Calculated properties

Q: What does MACE-MPA-0 (machine-learned potential) give for O₆PbSc₂Sr in P4/mmm, No. 123?
A: The formation energy is -2.5 eV/atom.

Task: estimate the DFT (LDA) result for CrS2 in I-42d.
Answer: formation energy -0.5 eV/atom

Task: estimate the PBE+U result for orthorhombic perovskite Br₃CsEu in Pnma, No. 62.
Answer: formation energy -2.3 eV/atom

Q: What does DFT-PBE give for Br₃Cl₃Cs₂Ge₂ in Cm, No. 8 (remark: doubtful: it includes the strain energy of another functional's geometry)?
A: The formation energy is -1.3 eV/atom.

Task: estimate the optB86b-vdW result for CaO₆PbZr₂ in P4/mmm, No. 123 (remark: doubtful: it includes the strain energy of another functional's geometry).
Answer: formation energy -3.0 eV/atom

Task: estimate the DFT (LDA) result for Ag₂NiSn in Pm, No. 6 (remark: doubtful: it includes the strain energy of another functional's geometry).
Answer: formation energy 0.0 eV/atom

Task: estimate the WC result for C₅HfTi₃W in R3m, No. 160 (remark: doubtful: it includes the strain energy of another functional's geometry).
Answer: formation energy -0.8 eV/atom

Task: estimate the DFT-PBEsol result for MgHfSi in P63/mmc.
Answer: formation energy -0.2 eV/atom

Task: estimate the DFT (LDA) result for S₃SeSn₂ in P3m1, No. 156 (remark: doubtful: it includes the strain energy of another functional's geometry).
Answer: formation energy -0.5 eV/atom

Q: What does PBE+D3(BJ) give for WMoTe4 in Pm?
A: The formation energy is -0.2 eV/atom.

Task: estimate the revPBE result for AlB2-type CaGa₂ in P6/mmm, No. 191.
Answer: formation energy -0.5 eV/atom
Experiment gives CaGa2 (P63/mmc) a formation enthalpy of -116 kJ/mol (give or take 0.05, at 298 K, by liquid-gallium solution calorimetry).

Task: estimate the DFT-PBEsol result for Mn₂SSe in C2/m, No. 12.
Answer: formation energy -0.4 eV/atom

Q: What does DFT-PBE give for BaTiS3 in Amm2?
A: The formation energy is -1.6 eV/atom.

Q: What does PET-OMAD-S (machine-learned potential) give for AlGaNSb in P6̄m2, No. 187?
A: The formation energy is 0.7 eV/atom.

Q: What does PET-OMat-S (machine-learned potential) give for GaMn₂NNi in P4/mmm, No. 123?
A: The formation energy is -0.3 eV/atom.

Q: What does PBE+D3(BJ) give for MoS₄V in P6̄m2, No. 187?
A: The formation energy is -1.0 eV/atom.

Q: What does vdW-DF-cx give for NiSb₂Tl in P4̄m2, No. 115?
A: The formation energy is 0.3 eV/atom.

Q: What does DFT-r2SCAN give for MoS₃SeW in P3m1, No. 156 (remark: doubtful: it includes the strain energy of another functional's geometry)?
A: The formation energy is -0.9 eV/atom.

Q: What does PET-OMat-S (machine-learned potential) give for rock-salt CdTe?
A: The formation energy is -0.3 eV/atom.
In experiments on CdTe (F-43m), the formation enthalpy is -92.5 kJ/mol (single crystal, 298 K).

Q: What does SevenNet-0 (machine-learned potential) give for NiSiV in F4̄3m, No. 216?
A: The formation energy is -0.3 eV/atom.

Q: What does MACE-MPA-0 (machine-learned potential) give for Sn4SSe2Te in Pmm2?
A: The formation energy is -0.4 eV/atom.

Q: What does DFT-PBE give for Nb3AlC2 in P63/mmc?
A: The formation energy is -0.6 eV/atom.

Task: estimate the SevenNet-l3i5 (machine-learned potential) result for HfI₂Sr in P3̄m1, No. 164.
Answer: formation energy -0.6 eV/atom

Task: estimate the DFT-r2SCAN result for Zn5S2Se2Te in I-4m2.
Answer: formation energy -0.8 eV/atom